Computed values

With mBEEF, we obtain for Mn2RhB2 (space group Cmmm) a net spin moment of 1.33 μB per atom.

With r²SCAN, we obtain for Co2Ni4AlGe5 (space group I4/mmm) a cell volume per atom of 12.2 Å³/atom.

Calculations on ordered Hf1.5Ti0.5Rh (space group P4mm) with MS-B86bl yield an E_form of -0.63 eV/atom.

With HISS, we obtain for TaMo3Ni2 (space group Fmm2) a calculated bandgap energy of 0.00 eV.

Calculations on monoclinic arsenic(III) telluride (uniaxial strain ε = -1.5% along [001]) with r2SCAN+D3(BJ) (remark: without LO-TO splitting) yield a highest optical phonon frequency at Γ of 203 cm^-1. When unstrained As2Te3 (alpha, monoclinic, C2/m) is measured, the highest zone-centre phonon is 200 cm⁻¹ (powder, 300 K, Raman spectroscopy).

With HSE, we obtain for Cd6ZrO8 (space group Fm-3m) (remark: doubtful: it includes the strain energy of another functional's geometry) an E_form of -1.50 eV/atom.

With TASK, we obtain for ScAl4As5 (space group I-4) (using the GaAl4As5 cell parameters) a calculated min. direct gap of 2.759 eV.

With DFT-LDA, we obtain for Sr3SnSe4 (space group Pm-3m) a S-wave velocity of the polycrystalline material of 2.374 km/s and a Debye temperature derived from elastic moduli of 258.1 K.

Calculations on Ir2B (space group Pnnm) with r²SCAN yield a cell volume per atom of 12.4 Å³/atom.

Calculations on Y2CrN3 (space group C2/m) with PET-OMat-S (machine-learned potential) yield an E_form of -1.17 eV/atom.

Calculations on Ni2Al (space group Cmc21) (under 2.5 GPa pressure) with r2SCAN+rVV10 yield a cell volume per atom of 11.4 Å³/atom.

With rVV10, we obtain for carbon diselenide (space group C2/c) a lowest q = 0 optical phonon frequency ν_opt (minus sign if imaginary) of 41.10 cm^-1.

Calculations on YRh2AlGa (space group Fmm2) with HISS yield a calculated bandgap energy of 0.00 eV.

With GGA-PBEsol, we obtain for LaScTe (space group P4/nmm) an isotropic shear modulus μ (Hill approximation) of 32.15 GPa, a Hill-averaged Young's modulus of 83.45 GPa, a stiffness matrix element C11 of 100.3 GPa, a stiffness matrix element C12 of 71.62 GPa, a stiffness matrix element C13 of 37.80 GPa and a stiffness matrix element C33 of 124.8 GPa.

With r²SCAN, we obtain for ordered WIn0.5Ga0.5O4 (space group Imm2) a lowest q = 0 optical phonon frequency ν_opt (minus sign if imaginary) of 88.85 cm^-1.

With r²SCAN, we obtain for ordered Ba2Si0.75Ge0.25O4 (space group Pm) a cell volume per atom of 16.2 Å³/atom.